formula, space group, case, method, remark, result, measured
Sr2ScBiO6, R-3, "(11-20) surface, 5.8 Å film", HSEsol, -, computed direct band gap 3.062 eV, -
CaCr2B6, Immm, "Co substituting for Cr, 1 in 6", HSEsol, "doubtful: the average over energy may be far from the value at the Fermi level itself, and can even change the other way", density of states within about 0.4 eV of the Fermi energy 0.303 states/eV per atom, -
Bi3Sb2Te2 (100) surface, C2/m, film 14.4 angstroms in thickness, MVS, -, density of states within about 0.2 eV of the Fermi energy 0.219 states/eV per atom, -
SrLa2, I4/mmm, "(110) surface, 7.9 Å film", r2SCAN, -, computed Eg 0.0 eV, -
UIrSn (10-10) surface, P-62m, film 12.6 angstroms in thickness, PBEsol, -, density of states within about 0.2 eV of the Fermi energy 1.989 states/eV per atom; spin polarisation in the vicinity of the Fermi level 83.49 %; largest on-site spin moment 2.061 μB, -
Li2NbO3, C2/m, "Cd atom occupying a Li lattice site (Cd_{Li}) (site 3 of 3), 1/12 substitution", TASK, -, M_tot per cell 1.001 μB; largest on-site spin moment 0.195 μB, -
LaRuFeP2, I-4m2, "Hf atom occupying a La lattice site (Hf_{La}), 1/5 substitution", LDA, doubtful: it includes the strain energy of another functional's geometry, substitution energy E_sub 1.8 eV, -
NbW2, Cmmm, "(100) surface, 8.0 Å film", r2SCAN+rVV10, -, density of states within about 0.2 eV of the Fermi energy 0.847 states/eV per atom, -
RbMgCl3, Pm-3m, "Cu substituting for Mg, 1 in 7", PBEsol+D3, -, M_tot per cell 1 μB; largest on-site spin moment 0.477 μB, -
PtPdAl, Pnma, "Hg substituting for Al, 1 in 8", r2SCAN, -, density of states within about 0.4 eV of the Fermi energy 0.331 states/eV per atom, -
Sc2Pd2Sn (100) surface, P4/mbm, film 11.2 angstroms in thickness, rev-vdW-DF2, -, WF 3.7 eV, -
normal spinel manganese gallate, -, -, MACE-MPA-0 (machine-learned potential), not the ground state, K0 161 GPa, -
MnFeAs, P-62m, "P atom occupying an As lattice site (P_{As}) (next to 6 Fe and 3 Mn), 1/9 substitution", PBEsol, -, substitution energy E_sub -1.7 eV, -
Cu3Au-type Pt3Sn (311) surface, -, film 3.6 angstroms in thickness, LDA, -, WF 5.1 eV, -
V6CrOs3Ru2, Immm, -, vdW-DF3-opt2, -, density of states within about 0.4 eV of the Fermi energy 1.105 states/eV per atom, -
KTlCl2, Fm-3m, -, TASK, -, CBM effective mass 0.65 m_0, -
In2SbSe, P4/mmm, "(110) surface, 8.9 Å film", r2SCAN, doubtful, density of states within about 0.2 eV of the Fermi energy 0.233 states/eV per atom, -
W4C3 (11-20) surface, R-3m, film 7.5 angstroms in thickness, PBEsol, -, WF 4.7 eV, -
Pt9AlSn2, P4/mmm, "neutral Sn vacancy (V_{Sn}), 24-atom supercell", PBEsol, -, density of states within about 0.4 eV of the Fermi energy 0.623 states/eV per atom, -
LuScTa2O8, C2, -, r2SCAN, -, unit-cell parameter a 6.848 Å; b-axis length 10.72 Å; cell length c 4.992 Å; density 8.547 g/cm³; average nearest-neighbor distance ⟨dNN⟩ 1.953 Å; mean nearest-neighbour (NN) distance of lutetium for a coordination number of 8 2.308 Å, -
CaScNi2Al4, Amm2, "Cd atom occupying a Ca lattice site (Cd_{Ca}), 1/4 substitution", HSE12, -, density of states within about 0.4 eV of the Fermi energy 0.330 states/eV per atom, -
ordered ScTe0.5Se0.5, R3m, -, r2SCAN+SOC, -, density of states within about 0.4 eV of the Fermi energy 0.440 states/eV per atom, -
ZrAuCu4, F-43m, "neutral Au-on-Cu antisite defect (Au_{Cu}), 24-atom supercell", PBEsol, -, density of states within about 0.4 eV of the Fermi energy 0.445 states/eV per atom, -
SrO, P63/mmc, -, PET-OMAD-S (machine-learned potential), -, V/N 20 A^3/atom, "SrO (Fm-3m): volume 17.19 Å³/atom (298 K, diffraction)"
MgPSe3, R-3, "2D form, 2L", r2SCAN+rVV10, -, computed Eg 2.5 eV, -
VMo5Ge2, P-4m2, "neutral vanadium-on-Mo antisite defect (next to 4 Ge, 8 Mo and 2 V), 32-atom supercell, referenced to the pure elements", HSE06, doubtful: it includes the strain energy of another functional's geometry, defect formation energy -0.6 eV, -
La2Sc2Ge2N (100) surface, I4/mmm, film 4.4 angstroms in thickness, PET-OMat-S (machine-learned potential), -, specific surface energy 1.0 J/m², -
Sc2FeC2, C2/m, "Ni substituting for Fe, 1 in 6", PBEsol, -, density of states within about 0.4 eV of the Fermi energy 0.627 states/eV per atom; spin polarisation in the vicinity of the Fermi level 4.18 %; M_tot per cell 2.423 μB; largest on-site spin moment 0.614 μB, -
Na2CdTiO4 (100) surface, I-4, film 12.7 angstroms in thickness, LDA, -, electron affinity (EA) 4.0 eV, -
CdSnBi2 (110) surface, I-42d, film 4.7 angstroms in thickness, HSE06, -, computed Eg 0.9 eV, -
La2Zn3Ga2, C2/m, -, HSE06, -, V/N 22 A^3/atom, -
Ga6P4AsSb, Pm, "neutral Sb-on-Ga antisite defect (Sb_{Ga}) (site 1 of 6), 24-atom supercell, referenced to the pure elements", LDA, doubtful, defect formation energy 2.4 eV, -